formula; space group; method; remark; enthalpy of formation [eV/atom]; expt.
rhombohedral MgPb; #166; PET-MAD-S 1.6 (machine-learned potential); doubtful: it relaxed to a cell whose proportions differ from the given one's by over 8%; -0.08; -
monoclinic Ti4CrWN6; #12; PET-OMat-S (machine-learned potential); -; -1.25; -
MnP-type molybdenum monoarsenide; #62; SevenNet-l3i5 (machine-learned potential); -; -0.27; -
hexagonal VSSe; #186; DFT (LDA); doubtful: it includes the strain energy of another functional's geometry; -0.89; -
wurtzite aluminium nitride; -; DFT-PBE; -; -1.41; formation enthalpy -318 kJ/mol (298 K, Kubaschewski thermochemical tables)
tetragonal Sn4SiC4Ge; #82; DFT-r2SCAN; doubtful: it includes the strain energy of another functional's geometry; 0.57; -
δ-AuSn; P63/mmc; DFT-r2SCAN; doubtful: it includes the strain energy of another functional's geometry; -0.15; formation enthalpy -30.1 kJ/mol (NiAs type, 298 K)
triclinic Al2In4P2As3Sb; #1; DFT-r2SCAN; -; -0.42; -
monoclinic ZrSn3S8; #10; PET-OMat-S+D3(BJ) (machine-learned potential); -; -0.80; -
orthorhombic HfSnS4; #74; DFT-PBEsol; -; -0.96; -
ThCr2Si2-type barium iron arsenide; -; DFT-PBEsol; -; -0.57; -
rhombohedral GaAlSb2; #160; PET-OMat-S (machine-learned potential); -; -0.14; -